Computed values

| Formula | Space group | System | Method | Remark | Result | experiment |
|---|---|---|---|---|---|---|
| monoclinic InS₂Sb₃Te₄ | Pm, monoclinic | (001) in-plane biaxial strain of +2%, no out-of-plane cell relaxation | GW (G0W0 from HSE06) | - | calculated direct band gap 1.171 eV | - |
| spinel magnesium indium selenide | - | - | HSE06+D3 | - | calculated direct band gap 1.921 eV; relative total energy (R3̄m phase taken as zero) 26.74 meV per atom | - |
| C8H20Cl4Se2Sn | P21/c | at 1 GPa | HSE06+D3(BJ) | - | calculated direct band gap 3.712 eV | - |
| monoclinic PtS₈TiZr₂ | P2/m, monoclinic | uniaxially strained by +3.6% along [010] | HSE06+D3 | - | calculated direct band gap 1.424 eV; E(ε) − E(0) 11.57 meV per atom; axial stress under uniaxial loading (tensile positive) 4.903 GPa | - |
| fergusonite LaNbO4 | C2/c | +0.75% shear strain between [100] and [010] | r2SCAN+D3(BJ)-ATM+SOC | - | calculated direct band gap 4.476 eV | unstrained LaNbO4 (monoclinic fergusonite, C2/c): band gap 4.35 eV (powder, UV-vis diffuse reflectance) |
| monoclinic Bi₂ClS₄Y | C2/m, monoclinic | at 1.5 GPa | HSE06 hybrid DFT | - | calculated direct band gap 2.845 eV | - |
| C5H10N10S2 | P-1 | - | HSE06+D3(BJ) | - | calculated direct band gap 2.241 eV; VRH shear modulus G 3.60 GPa; polycrystalline Young's modulus (Hill) 9.39 GPa; ν_VRH 0.305 | - |
| AgC4P3 | Ima2 | - | HSE06+D3(BJ) | doubtful | calculated direct band gap 0.419 eV | - |
| rhombohedral RbBr₃ (rubidium tribromide) | R3̄m, rhombohedral | using the KBr₃ cell parameters | HSE06 hybrid DFT | - | calculated direct band gap 3.674 eV; elastic constant C11 10.63 GPa; elastic constant C12 11.16 GPa; elastic constant C13 12.59 GPa; elastic constant C33 22.07 GPa; elastic constant C44 -1.19 GPa | - |
| monoclinic Al₄SSe₅ | C2/m, monoclinic | - | HSE06 hybrid DFT | - | calculated direct band gap 1.432 eV | - |
| C2I4O2Pt2 | C2/c | at 4 GPa | TASK | - | calculated direct band gap 1.996 eV | - |
| orthorhombic AlAs₂Ga₂P | Imm2, orthorhombic | -2% isotropic strain within the (010) plane | DFT-LDA | - | calculated direct band gap 1.116 eV | - |
| rhombohedral MgS₂Se₃Zn₄ | R3m, rhombohedral | - | r2SCAN meta-GGA | - | calculated direct band gap 2.145 eV | - |
| tetragonal N₄Pb₂TiZr | P4mm, tetragonal | - | r2SCAN+rVV10 | - | calculated direct band gap 0.846 eV | - |
| C2HgN2O2 | Cmce | - | evGW0@r2SCAN | - | calculated direct band gap 6.452 eV | optical gap 4.4 eV (optical measurement) |
| CuAlTe2 | I-42d | +1.6% uniaxial strain along [100], other dimensions held | HSE12s | - | calculated direct band gap 2.267 eV | unstrained CuAlTe2 (I-42d): band gap 2.06 eV |
| cubic Cl₆Fr₂InK | Fm3̄m, cubic | - | HSE06 hybrid DFT | - | calculated direct band gap 5.038 eV; median energy of optical excitations 11.32 eV | - |
| C14H14N4O6 | P-1 | -1.5% uniaxial strain along [100] | PBEsol+D3(BJ) | - | calculated direct band gap 1.842 eV | - |
| trigonal As₄Se₇Sn | P3̄m1, trigonal | uniaxially strained by -1.2% along [112̄0] | HSE06 hybrid DFT | - | calculated direct band gap 0.620 eV | - |
| tetragonal SiSn | I4̄, tetragonal | -0.8% isotropic strain within the (001) plane | BEEF-vdW | - | calculated direct band gap 0.472 eV | - |
| BaSnF6 | Fm-3m | +0.8% biaxial strain in the (111) plane | HSE06 hybrid DFT | - | calculated direct band gap 8.119 eV; E(ε) − E(0) 0.170 meV per atom; mean in-plane stress (negative in compression) 0.219 GPa | - |
| tetragonal Bi₄Ti₃O₁₂ (BIT) | I4/mmm, tetragonal | - | r2SCAN0 | - | calculated direct band gap 4.775 eV; median energy of optical excitations 8.252 eV | - |
| Ga2TeSe | P63mc | +1.6% biaxial strain in the (0001) plane, other dimensions held | HSE06@PBE | - | calculated direct band gap 0.795 eV | GaTe0.5Se0.5 (alloy, monoclinic, C2/m): band gap 1.8 eV (nanostructure, photoluminescence) |
| monoclinic Pb₅Se₆Zn | C2/m, monoclinic | - | EV93 | - | calculated direct band gap 1.323 eV | - |